DFT results

orthorhombic TiMo(0 1 0) surface [Cmmm, No. 65], d_slab = 4.6 Å / DFT-LDA / surface energy 2.6 J/m2
zinc-blende GaP [F-43m] / r2SCAN meta-GGA / volume 21 Å³/atom [experiment: volume 20.24 Å³/atom (diffraction)]
rhombohedral ordered SnS0.5Se0.5(11-20) surface [R-3m, No. 166], d_slab = 6.3 Å / DFT (PBE) / mean distance to the nearest neighbour 2.809 Å / distance between the film's outermost nuclei 4.053 Å / shortest distance between two atoms 2.701 Å
Ag2Ta2S3Te3 [Amm2], Pb substituting for Ag, 1 in 6 / DFT (PBE) / substitution energy 0.5 eV
tetragonal Ba3In2O6(1 0 1) surface [I4/mmm, No. 139], d_slab = 8.2 Å / DFT (PBEsol) / ionization potential 4.6 eV
rhombohedral BiInSe3 [R3m, No. 160], nanosheet, 1 ML / PBE+D3(BJ) (remark: doubtful) / electron affinity 4.6 eV
β-Sn3N4 [P63/m], (0001) surface, 5.2 Å film / rev-vdW-DF2 / work function 5.9 eV
CdMgTe2 [P3m1], (11-20) surface, 9.3 Å film / r2SCAN meta-GGA (remark: doubtful: it includes the strain energy of another functional's geometry) / surface energy 0.3 J/m2
tetradymite-type Sb2SeTe2 [R-3m], sheet, 1 layer / PBE+D3(BJ) (remark: doubtful) / hole mass (harmonic mean over directions) 0.225 m_e
pyrite-type PtSb2(0 0 1) surface, d_slab = 6.5 Å / DFT (PBE) / surface energy 0.7 J/m2
tetragonal Sc3InAlN5 [I4mm, No. 107] / SevenNet-l3i5 (machine-learned potential) / formation energy -1.3 eV/atom
monoclinic Y4Sc2In2SN7 [Cm, No. 8], dopants close together / r2SCAN+rVV10 / calculated widest gap near the Fermi level 0.730 eV / calculated gap between filled and empty levels 0.000 eV
cubic Ga4PN3 [P-43m, No. 215], substitutional S on the N site, 1 out of 12 / DFT-LDA (remark: doubtful) / substitution energy -0.2 eV
tetragonal BeZnSe2(1 1 0) surface [I-42d, No. 122], d_slab = 9.7 Å / SCAN / ionization potential 6.2 eV
tetragonal Na5NiSO2 [P4/mmm, No. 123], neutral N in an interstitial position, 36-atom supercell / DFT (PBEsol) (remark: doubtful) / density of states within about 0.4 eV of the Fermi level 0.291 states/eV per atom / spin polarisation near the Fermi level -67.35 %
GeSi2O6 [C2] / DFT (PBEsol) / lattice constant a 8.666 Å / lattice constant b 4.931 Å / lattice constant c 5.511 Å / density 3.170 g/cm³ / mean distance to the nearest neighbour 1.639 Å / β of the conventional cell 90.64 °